Simulation summary

## HZO (HfZrO4) in I41/a, +0.5% (001) biaxial strain
DFT (PBEsol) results
static dielectric constant ε0: 65.3
expt.: Hf0.5Zr0.5O2 (ferroelectric orthorhombic, Pca21): static permittivity = 40 (film, 10 nm, C-V measurement)

## AuNaSe in Cmme
N12 results
static dielectric constant ε0: 8.3

## BaHfLi2Se4 in I-42m
DFT (PBEsol) results
static dielectric constant ε0: 10.3

## BeSeTeZn in Pmm2
r2SCAN meta-GGA results
static dielectric constant ε0: 9.3

## KO4Se in P-1
DFT (PBEsol) results
static dielectric constant ε0: 5.9

## Mg3WO6 in R3
DFT (PBEsol) results
static dielectric constant ε0: 15.2

## BiCsSr in P4/nmm
DFT (PBEsol) results
remark: doubtful
static dielectric constant ε0: 12.6

## Al2BeN4Si in I-42m
DFT (PBEsol) results
static dielectric constant ε0: 8.9

## CsBiS2 in R3m
DFT (PBEsol) results
static dielectric constant ε0: 36.5

## CuF6K in R-3
DFT (PBEsol) results
remark: doubtful
static dielectric constant ε0: 7.6

## AsGe2Mg2P3 in C2
DFT (PBEsol) results
remark: doubtful
static dielectric constant ε0: 12.7

## sodium bismuth sulfide (NaBiS2) in R-3m, initial symmetry R-3m
DFT (PBEsol) results
static dielectric constant ε0: 38.2

## Al4P3Bi in I-42m
SOGGA11 results
remark: doubtful
static dielectric constant ε0: 13.5

## beryllia (BeO) in P42/mnm
DFT (PBEsol) results
static dielectric constant ε0: 6.9
expt.: BeO (P63mc): static permittivity = 6.5 (298 K)

## Mg4RbSb3 in P4/mmm
AM05 results
remark: doubtful
static dielectric constant ε0: 16.8

## AsRhTh in F-43m
DFT (PBEsol) results
remark: doubtful
static dielectric constant ε0: 27.7

## layered hexagonal MgMoN2, +1.5% (0001) biaxial strain
DFT (PBEsol) results
static dielectric constant ε0: 16.1

## Ge2NiPtTi2 in R3m
DFT (PBEsol) results
remark: doubtful
static dielectric constant ε0: 26.6

## Br2Cu2I2Zn in P1
r2SCAN meta-GGA results
static dielectric constant ε0: 6.6

## Cu2O4ScY in P-3m1
DFT (PBEsol) results
static dielectric constant ε0: 13.6

## Na2Nb2SSe3 in P3m1
DFT (PBEsol) results
remark: doubtful
static dielectric constant ε0: 13.7

## MgNaSb in P4/nmm, -2% [110] uniaxial strain
DFT (PBEsol) results
remark: doubtful
static dielectric constant ε0: 17.2

## CsNa2NbO4 in I-42m
DFT (PBEsol) results
static dielectric constant ε0: 6.9

## zinc metasilicate (ZnSiO3) in Ibam, uniaxial strain ∥ [001]: +2%, transverse dimensions constant
r2SCAN meta-GGA results
static dielectric constant ε0: 5.4

## dolomite C2CaMgO6 in R-3
r2SCAN+D3(BJ) results
static dielectric constant ε0: 7.4
expt.: static permittivity = 6.8 (dolomite, at GHz frequency)

## Na2Sb2Th in P-3m1
DFT (PBEsol) results
remark: doubtful
static dielectric constant ε0: 23.5

## H2KO3PS in Cm
DFT (PBEsol) results
static dielectric constant ε0: 6.9

## C6H28N6S6Pb2 in P-1
DFT (PBEsol) results
static dielectric constant ε0: 6.5

## Ag3Te4V in P-43m
DFT (PBEsol) results
remark: doubtful
static dielectric constant ε0: 10.6

## ClH4Na2O4Sc in P4/nmm, with the lattice vectors of Na2H4AlO4Cl
DFT (PBEsol) results
static dielectric constant ε0: 6.7

## Ga2Al3As4Sb in Imm2
DFT (PBEsol) results
remark: doubtful
static dielectric constant ε0: 14.3

## LiScSe2 in P3m1
DFT (PBEsol) results
static dielectric constant ε0: 15.6